Calculated properties

- In2AlGaP3As [Amm2]: PBEsol cell volume per atom 23 Å³ per atom
- ilmenite-type LiAsO3 [R-3]: LDA cell volume per atom 9 Å³ per atom [experimental value: volume 9.48 Å³/atom (diffraction)]